Ag3Al2Ni3 (R3m, #160), under 20 GPa pressure | PBEsol | calculated E_gap: 0.00 eV
FeNi3 (I4/mmm, #139), (001)-plane biaxial strain: +2.4% | PBE | net spin moment: 1.14 μB/atom [lab value: unstrained FeNi3 (Cu3Au type, Pm-3m): saturation moment per atom = 1.2 μB (ordered, approximate)]
O2SnZn (P21/m, #11) | mBJ (remark: doubtful) | harmonic average of the effective mass of holes over crystal directions: 1.496 m0
YGaAl4N6 (Cm), +1.5% biaxial strain in the (100) plane | MACE-MPA-0 (machine-learned potential) | strain energy Es: 4.761 meV atom⁻¹ | mean biaxial stress (tension positive): 4.184 GPa
MoS4V, ultrathin sheet | PBEsol | mean nearest-neighbour distance: 2.348 angstrom | thickness excluding van der Waals radii: 3.058 angstrom | a-axis length: 3.139 angstrom | b: 5.450 angstrom | mean V-site bond distance (CN = 6): 2.340 angstrom
Cu3In2Ni3 (R-3m, #166) | PBEsol (remark: doubtful: it includes the strain energy of another functional's geometry) | E_form: -0.01 eV/atom
TeZn | r2SCAN | V/N: 28.2 A^3/atom [lab value: volume = 28.22 Å³/atom (diffraction)]
Fe6Si6Tm (Cmcm, #63) | PBE | V/N: 12.5 A^3/atom
NdSe (Fm-3m), on the lattice of NdTe | LDA | net spin moment: 1.96 μB/atom
Ag4CuInSn2 (Pm, #6) | PBE | E_form: 0.04 eV/atom
Al2Ga3InN6 (Pm, #6), -1% uniaxial deformation along [010] | SevenNet-l3i5 (machine-learned potential) | V/N: 12.0 A^3/atom
AlAs, +1.5% uniaxial deformation along [111] | PBEsol | calculated E_gap: 1.29 eV [lab value: unstrained AlAs (F-43m): band gap = 2.15 eV (300 K)]
Pb3STe2 (I4/mmm, #139), +1.2% uniaxial deformation along [001] | PET-MAD-S 1.6 (machine-learned potential) | strain energy Es: 1.364 meV atom⁻¹ | uniaxial normal stress (compression negative): 1.113 GPa
Al6C10Hf3Nb3 (P-3m1, #164) | SevenNet-l3i5 (machine-learned potential) | arithmetic mean of the Voigt and Reuss shear moduli: 116.5 GPa | VRH-averaged elastic modulus E: 293.9 GPa | C11: 373.4 GPa | C12: 148.5 GPa | C13: 119.7 GPa | C33: 330.1 GPa
F6MnNiTl (Imma, #74) | PBE+U | V/N: 15.7 A^3/atom
MoNbS2Se2 (R3m, #160) | GFN1-xTB (tight binding) | frequency of the lowest Γ-point optical mode (negative values denote imaginary frequencies): 18.27 cm⁻¹
ordered In0.5Ga0.25Al0.25N (Cm, #8), (001)-plane biaxial strain: +1% | HSE06@PBE | calculated lowest direct bandgap: 1.682 eV
GeN2OSi (P21, #4) | r2SCAN | E_form: -1.24 eV/atom
Al2S3 (Cc, #9), (001)-plane biaxial strain: -4.5% | r2SCAN | calculated E_gap: 3.12 eV [lab value: unstrained Al2S3 (P61): band gap = 4.1 eV]
Sr2SnZrO6 (P4/mmm), at 12 GPa | PBEsol | a-axis length: 5.648 angstrom | lattice parameter c: 4.019 angstrom | density: 6.232 g/cm^3 | mean nearest-neighbour distance: 2.160 angstrom | minimum distance from O to its nearest neighbors: 1.984 angstrom | longest O bond length in the first coordination shell: 2.010 angstrom
FeNi2O3 (P-3m1, #164), (10-10)-plane biaxial strain: -0.8% | PBE (remark: not the ground state) | net spin moment: 1.29 μB/atom
hcp Au (P63/mmc) | PBE | average vF: 12.45 10⁵ m/s | arithmetic mean of the Voigt and Reuss shear moduli: 22.94 GPa | VRH-averaged elastic modulus E: 65.19 GPa [lab value: Au (fcc, Fm-3m): shear modulus = 28 GPa (polycrystal), Young's modulus = 80 GPa (293 K)]
beta-Ge3N4 (P63/m), +1.2% biaxial strain in the (0001) plane | HSE06 | calculated E_gap: 3.23 eV
CdMg2O6Zn3 (Cm, #8), (001)-plane biaxial strain: +0.5% | PBEsol (remark: doubtful) | harmonic average of the effective mass of holes over crystal directions: 0.647 m0